| compound | symmetry | case | method | result | lab value |
|---|---|---|---|---|---|
| TaMoS4 | - | nanosheet | optB86b-vdW | E_vac − E_F 6.10 eV | - |
| NiSi3P4 | I-42m, #121 | uniaxially strained by +4.5% along [110] | PET-OMAD-S (machine-learned potential) | volume per atom 17.5 Å³/atom | unstrained NiSi3P4 (I-42m): volume = 17.22 Å³/atom (diffraction) |